ordered ZnSe0.5Te0.5 (P3m1, #156) (+4.5% shear strain between [11-20] and [1-100]) was studied in DFT (LDA) (remark: doubtful: the gap is so narrow that the bands may be crossed or inverted), where its calculated VBM–CBM gap equals 0.11 eV. Measurements on unstrained ZnSe0.5Te0.5 (alloy, F-43m) find a band gap of 2.3 eV.
Within DFT-PBEsol, HfZrC2O8 (I-4m2, #119) (at 1.5 GPa) is found to have a calculated VBM–CBM gap of 4.29 eV.
Within GFN1-xTB (tight binding), tungsten triselenide (P4/mbm, #127) (-0.75% biaxial strain in the (001) plane) (remark: doubtful: it relaxed to a cell whose proportions differ from the given one's by over 8%) is found to have a calculated VBM–CBM gap of 0.48 eV.
GeSi2N4 (Cc) (+0.5% uniaxial strain along [010]) was studied in HSE06@PBE, where its calculated VBM–CBM gap equals 4.67 eV.
Within SCAN, wurtzite boron phosphide (+1% biaxial strain in the (0001) plane, other dimensions held) is found to have a calculated VBM–CBM gap of 1.35 eV. Experiment gives unstrained BP (F-43m) a band gap of 2.1 eV.
Within HSE06+D3(BJ), delafossite LaCuO2 (R-3m) (-0.75% biaxial strain in the (0001) plane) is found to have a calculated VBM–CBM gap of 3.98 eV.
Within r2SCAN+rVV10, BaCaNb2O6 (P4/mmm, #123) (-3% biaxial strain in the (001) plane) is found to have a calculated VBM–CBM gap of 0.00 eV.
ordered Al0.75In0.25N (Cm, #8) was studied in GW (G₀W₀@PBEsol), where its calculated VBM–CBM gap equals 3.62 eV.
TiNbCu2 (Pmm2, #25) was studied in DFT-PBE, where its calculated VBM–CBM gap equals 0.00 eV.
delta-WN (P-6m2) (+1.2% biaxial strain in the (0001) plane) was studied in optB88-vdW, where its calculated VBM–CBM gap equals 0.00 eV.
MgZnCd2O4 (Cmc2_1, #36) (-3.6% biaxial strain in the (010) plane) was studied in revPBE+D3(BJ), where its calculated VBM–CBM gap equals 0.70 eV.
Within GW (G₀W₀@PBE), ordered Ge0.375Si0.625 (P3m1, #156) is found to have a calculated VBM–CBM gap of 0.82 eV.